DFT results

Nb8Co2Al9 (P-6m2) by r²SCAN → shear modulus 109 GPa, Young's modulus 269 GPa
Fe6CoAu2 (Immm) by r²SCAN → formation energy 0.04 eV per atom
ordered Ta0.75Nb0.25Re(101) surface (I4/mmm) by r²SCAN → work function 4.13 eV
Cs2NaLi3Bi2 (R3m) by r²SCAN+rVV10 → density 4.40 g/cm³, energy above competing phases 72 meV/atom, cohesive energy 2.10 eV/atom
Rb2SnBr4 (Cmmm) by r²SCAN+rVV10 → bulk modulus 12 GPa
La3GeTe2 (I4/mmm) by r²SCAN → bulk modulus 56 GPa
MgBeTe2 (Pna21), carriers: holes by HSE → hole mass in HSE06, in the lightest direction 0.42 mₑ, hole mass in HSE06, in the heaviest direction 1.02 mₑ, assured density-of-states mass of the holes in HSE06 0.59 mₑ, complexity factor of the holes in HSE06 0.9, assured complexity factor of the holes in HSE06 0.9, least vertical distance from the holes' band to the next, near its edge, in HSE06 0.04 eV
Ca2GaSbO6 (P21/c) by HSE → theoretical least direct gap 4.49 eV, theoretical band gap with spin-orbit coupling 4.37 eV
Ba2HfSnO6 (Fm-3m) by a calculation of effective masses (r²SCAN on HSE06's structure, without spin-orbit coupling) → holes' distance to the next band at their edge 0.00 eV
Ag2SiSe3 (Imm2) by r²SCAN → density 5.39 g/cm³, energy above competing phases 63 meV/atom, cohesive energy 3.29 eV/atom
LaRhGe2 (Cmcm) by r²SCAN → bulk modulus 107 GPa
Sc9Pt10 (I4/m) by r²SCAN → net magnetic moment 0.00 μB per atom
K2SnSe3 (Pnma) by r²SCAN → net magnetic moment 0.00 μB per atom
Zn8In3Ga5O20 (R3m) by r²SCAN → bulk modulus 172 GPa
La2C3(211) surface (I-43d) by PET-MAD, on structures that it relaxed and DFT didn't (remark: on the La side of (211), with the saddle 0.92 eV below the gas) → barrier to splitting gaseous N2 by a learned potential, which relaxed the structures 0.00 eV
GaSiTe(0001) surface (R-3m) by band alignment in G0W0 (on r²SCAN's bands) → ionisation energy by G0W0 5.47 eV, electron affinity by G0W0 3.82 eV
Al2W3N6 (P6322) by r²SCAN → formation energy -0.96 eV per atom
Tm3Pd2In3 (P-62m) by r²SCAN → bulk modulus 85 GPa
KGd(CO3)2 (C2/c) by an estimate of Ce³⁺'s light (PBEsol ΔSCF and a learned potential's force constants) → estimated Stokes shift of Ce³⁺ 0.27 eV, estimated width of each of Ce³⁺'s two emission bands at 300 K 222 meV
Na2Si3O7 (C2/c) by r²SCAN → volume 10.1 Å³ per atom
orthorhombic perovskite NaTaO3 (Pnma), helium interstitial (He_i) by r²SCAN → binding energy of one added He atom -1.26 eV, volume that one added He atom takes up 9.2 Å³
BaLaRuGeO (P4/nmm) by r²SCAN → formation energy -1.50 eV per atom
Na2BN (Imm2) by r²SCAN → volume 18.2 Å³ per atom
YNi2Zn3(20-21) surface (P6/mmm), without spin polarization by GGA-PBEsol → surface energy 1.61 J/m²
Tl2WO6 (P2/c) by r²SCAN → binding energy of a hydrogen-like donor 10.0 meV, orbital radius of a hydrogen-like donor 27.4 Å, static permittivity that screens a point charge 26.2
Cu2NbSi (Cmcm) by DFT-LDA → shear modulus 93 GPa, Young's modulus 243 GPa
MgSb2S4 (C2/m) by r²SCAN → formation energy -0.71 eV per atom
SrCa4O5 (C2/m) by r²SCAN → net magnetic moment 0.00 μB per atom
Pa2GeO6 (P-1) by r²SCAN+rVV10 → formation energy -3.25 eV per atom
ThAs2 (P21/m), (001) surface by r²SCAN (remark: on (001), N next to Th, H to As and Th) → barrier to splitting adsorbed NH3 in r2SCAN 1.46 eV, barrier to splitting gaseous NH3 in r2SCAN 0.46 eV, transition-state energy for splitting NH3 in r2SCAN 0.46 eV
Au18Al17TaS36 (P-3m1) by B3LYP → theoretical band gap 1.38 eV
Bi4Te5S (Cm) by HSE → theoretical least direct gap 0.67 eV, theoretical band gap with spin-orbit coupling 0.00 eV